Computed values

DFT-LDA predicts that trigonal lithium niobate has a cell volume per atom of 10.2 Å^3/atom. Experimentally, it has a volume of 10.55 Å³/atom (diffraction).

HSE06 with spin-orbit coupling predicts that 2H-molybdenum diselenide (using the r2SCAN-rVV10 relaxed structure) has a calculated VBM–CBM gap of 1.38 eV. In the lab, it shows a band gap of 1.06 eV (single crystal, indirect, photocurrent spectroscopy).

r²SCAN gives Be (beryllium) (space group P6_3/mmc) a C33 of 401 GPa, a C44 of 174 GPa and a C66 of 152 GPa. Measurements on Be (P63/mmc) find a C33 of 349 GPa (single crystal), a C44 of 163 GPa (hexagonal, single crystal, 298 K, adiabatic) and a C66 of 132.8 GPa (hexagonal, single crystal, 298 K).

AM05 gives RhGe (rhodium germanide) (space group Pnma) a cell volume per atom of 14.7 Å^3/atom. In the lab, it shows a volume of 15.01 Å³/atom (diffraction).

HSEsol predicts that mohite (dicopper tin trisulfide) has a calculated VBM–CBM gap of 0.74 eV.

r²SCANh predicts that CsErZnTe3 (space group Cmcm) has a lattice constant a of 4.391 Å, a lattice constant b of 17.089 Å and a lattice parameter c of 11.619 Å. As measured, it has a = 4.36, b = 16.706, c = 11.534 Å (153 K, diffraction, on the paper's own axes).

revPBE predicts that diamond (carbon) has a G_iso of 510 GPa, a Young's modulus of a randomly oriented polycrystal of 1090 GPa, an isotropic Poisson's ratio of 0.0700, a C11 of 1033 GPa, a C12 of 117 GPa and a C13 of 117 GPa. Experimentally, it has a shear modulus of 535 GPa (diamond), a Young's modulus of 1140 GPa (diamond, approximate), a Poisson's ratio of 0.07 (diamond, CVD), a C11 of 1076.4 GPa (cubic, 298 K) and a C12 of 124 GPa (diamond, single crystal, 298 K, adiabatic).

vdW-DF3-opt2 gives alpha-Li2IrO3 (space group C2/m) a cell volume per atom of 9.1 Å^3/atom.

GGA-PBEsol predicts that Nd10OSe14 (space group I4_1/acd) has a cell volume per atom of 24.7 Å^3/atom. As measured, it has a volume of 25.10 Å³/atom (293 K, diffraction).

BEEF-vdW gives rock-salt BaO (space group Fm-3m) a C33 of 113 GPa, a C44 of 36.1 GPa and a C66 of 36.1 GPa. Measurements on BaO (Fm-3m) find a C44 of 34.4 GPa (cubic, single crystal, 298 K).

HSEsol gives rock-salt KCl (space group Fm-3m) an ω_max(Γ) with LO-TO splitting of 210 cm^-1 and a longitudinal optical phonon frequency at the Γ point of 210 cm^-1. Measurements on KCl (Fm-3m) find a zone-centre LO phonon of 212 cm⁻¹ (derived from TO frequency and measured dielectric constants, Lyddane-Sachs-Teller relation).

PBEsol, harmonic, on the crystal relaxed again in that predicts that franklinite (zinc ferrite) (remark: without LO-TO splitting) has a highest Γ-point phonon frequency of 628 cm^-1. Measurements on it find a highest zone-centre phonon of 647 cm⁻¹ (spinel, 300 K, Raman spectroscopy).